Calculated properties

PtPdIr2Si4 (Pm) | DFT-PBE | theoretical density 11.13 g/cm^3 | average distance from each atom to its closest neighbor 2.422 Å | lattice constant a 5.475 Å | b 3.564 Å | lattice parameter c 6.101 Å | lattice angle β of the conventional cell 90.69 degrees
β-CsCl | r2SCAN+D3(BJ) (remark: without LO-TO splitting) | ω_max(Γ) 109 1/cm; vs experiment: CsCl (Pm-3m): highest zone-centre phonon = 101 cm⁻¹ (film, far-infrared transmission)
orthorhombic ZrSi2O6 (C222, #21) | DFT-PBEsol | volume per atom 17.2 Å^3/atom
tetragonal Y2CH2 (I-4m2, #119) | DFT (r2SCAN) | effective mass of electrons 1.50 m_0
BeIBr (Ima2) | PBE+D3(BJ) | static εr 4.4
trigonal MgZn3S2Se2 (P3m1, #156), +2% uniaxial strain along [1-100] | SevenNet-0 (machine-learned potential) | E(ε) − E(0) 1.793 meV per atom | uniaxial stress σ (positive in tension) 1.272 GPa
monoclinic Hf8C3N3 (C2/m, #12), -1% biaxial strain in the (001) plane | DFT-PBEsol | volume per atom 13.2 Å^3/atom
hexagonal La2O3 (P-3m1) | DFT-PBE | computed energy band gap 3.89 eV; vs experiment: band gap = 5.8 eV (hexagonal)
monoclinic GeSi2N4 (Cc, #9), -0.8% uniaxial strain along [100] | DFT-PBE | volume per atom 10.3 Å^3/atom
hexagonal ordered Pt2Ge1.5Si1.5 (P-6m2, #187), +3% uniaxial strain along [11-20] | DFT-PBE | volume per atom 17.4 Å^3/atom
tetragonal ordered Sn0.1Si0.4Ge0.5 (I-4m2, #119), +1.5% biaxial strain in the (001) plane | hybrid DFT (HSE06) | computed energy band gap 0.76 eV
orthorhombic Ti2N2O (Cmc21, #36) | DFT-PBEsol | volume per atom 16.3 Å^3/atom
Al3In (I4/mmm), +2% biaxial strain in the (001) plane | DFT-PBEsol | D(E) averaged from about 0.2 eV below to about 0.2 eV above EF 0.418 states/eV per atom | average electron speed at the Fermi level 13.37 10⁵ m/s
Zr2TaNbN4 (Pmm2), -1% biaxial strain in the (001) plane | DFT (r2SCAN) | volume per atom 11.1 Å^3/atom
LiIr2Sn (Fm-3m) | PET-MAD-S 1.6 (machine-learned potential) | volume per atom 14.6 Å^3/atom
NbCo2 (Fd-3m), -1% biaxial strain in the (111) plane | DFT-PBEsol | volume per atom 12.0 Å^3/atom; vs experiment: unstrained NbCo2 (Fd-3m): volume = 12.95 Å³/atom (diffraction)
rhombohedral ReIrCu2N6 (R-3, #148), at 8 GPa | optB88-vdW | D(E) averaged from about 0.2 eV below to about 0.2 eV above EF 0.582 states/eV per atom
Bi3TiTe6, sheet | DFT-PBEsol | magnetization M 0.10 μB per atom
rhombohedral Ru2CoPdSi8 (R3m, #160) | DFT (LDA) | D(E) averaged from about 0.4 eV below to about 0.4 eV above EF 0.368 states/eV per atom
trigonal In3P2Sb (P3m1, #156) | PET-OMAD-S (machine-learned potential) | volume per atom 28.2 Å^3/atom
Ni2Cu3 (C2/m), -2.4% biaxial strain in the (001) plane | DFT-PBE | lattice constant a 7.765 Å | b 3.505 Å | lattice parameter c 5.597 Å | theoretical density 9.123 g/cm^3 | average distance from each atom to its closest neighbor 2.464 Å | shortest Cu nearest-neighbour distance 2.470 Å
cubic Sr2HfTiO6 (Fm-3m, #225) | DFT-PBE | lattice constant a 8.094 Å | theoretical density 6.232 g/cm^3 | average distance from each atom to its closest neighbor 2.160 Å | shortest Ti nearest-neighbour distance 1.971 Å | maximum distance from Ti to its first-shell neighbors 1.971 Å
rutile TiO2 | rigid-ion Morse (force field) | lowest q = 0 optical phonon frequency ν_opt (minus sign if imaginary) 225.0 1/cm
CuPt-ordered GaP0.5As0.5, +0.5% uniaxial strain along [11-20] | DFT-PBE | lattice parameter c 19.48 Å | theoretical density 4.567 g/cm^3 | average distance from each atom to its closest neighbor 2.411 Å | shortest P nearest-neighbour distance 2.386 Å | maximum distance from P to its first-shell neighbors 2.423 Å
Chevrel-phase BaMo6S8, -1.6% biaxial strain in the (0001) plane | WC (remark: doubtful) | D(E) averaged from about 0.4 eV below to about 0.4 eV above EF 0.458 states/eV per atom
V2FeZn3 (P63/mmc) | DFT-PBE | formation energy 0.13 eV atom⁻¹
tetragonal Pb3SnRu2O9 (P4/mmm, #123), +1% biaxial strain in the (110) plane | DFT-PBEsol | lattice constant a 3.989 Å | lattice parameter c 12.06 Å | theoretical density 9.404 g/cm^3 | average distance from each atom to its closest neighbor 2.140 Å | shortest Ru nearest-neighbour distance 1.947 Å | maximum distance from Ru to its first-shell neighbors 1.994 Å
trigonal RuCu9Al2 (P-3m1, #164), at 2.5 GPa | SevenNet-0 (machine-learned potential) | volume per atom 12.3 Å^3/atom
monoclinic Mg2GeSiN4 (Pc, #7) | DFT-PBEsol | effective mass of electrons 0.30 m_0
rhombohedral Cd2SnGeO6 (R3, #146), +0.5% biaxial strain in the (0001) plane | PET-MAD-S 1.6 (machine-learned potential) | volume per atom 11.3 Å^3/atom
rhombohedral TiBiSc2O6 (R32, #155), at 2 GPa | DFT-PBE | volumetric change -1.675 %
ZrRh (Pm-3m) | DFT (r2SCAN) | bulk modulus K 175 GPa